{"compound": "Na3Sn2F6Cl", "space_group": "R-3c", "measured": "band gap = 3.88 eV (UV-vis-NIR diffuse reflectance)", "method": "HSE06 hybrid DFT", "calculated widest gap near the Fermi level [eV]": 4.240, "calculated gap between filled and empty levels [eV]": 4.240}